Simulation summary

Bi2NiS5 (P21, #4); r2SCAN+rVV10; volume: 22.9 Å³/atom
CdH6O12Pb3Zn2 (P21/c, #14); a fit to the RPA's screening (on r2SCAN's bands); inverse range of the screening: 1.37 Å⁻¹
LiAu6Sn9 (P3m1), (10-10) surface; r2SCAN; surface energy: 0.50 J/m2
AlCaN7Si4 (P63mc, #186), (0001) surface; r2SCAN (remark: may be polar); surface energy: 1.81 J/m2
FeO6Sb2Sc (Pc, #7); r2SCAN+U+rVV10; formation energy: -2.13 eV/atom
B2MnV2 (P4/mbm, #127); r2SCAN; volume: 9.2 Å³/atom
CoO6SnW (P2/c, #13); r2SCAN+U+rVV10; calculated band gap: 2.21 eV
Fe3Ta (R-3m, #166); r2SCAN; self-consistent anisotropy field in r2SCAN: 7.9 T; self-consistent magnetic hardness κ in r2SCAN: 1.75; self-consistent bound on the energy product in r2SCAN: 328 kJ/m³; magnetisation μ0M in r2SCAN: 1.28 T
Fe4Ni5Sn9 (Cmmm, #65); r2SCAN; magnetic moment: 0.00 μB/atom
O7RuSi2 (P1, #1); r2SCAN+rVV10 (remark: the magnetic order is undecided); largest atomic moment: 1.10 μB; magnetisation: 0.05 T
ε-InSe; r2SCAN+rVV10; calculated band gap: 0.80 eV [lab value: band gap 1.31 eV (4 K, near-band-edge photoluminescence peak)]
AlCo3S8Zn2 (P-43m, #215), (110) surface, ISPIN = 1; r2SCAN (remark: may be polar); surface energy: 1.00 J/m2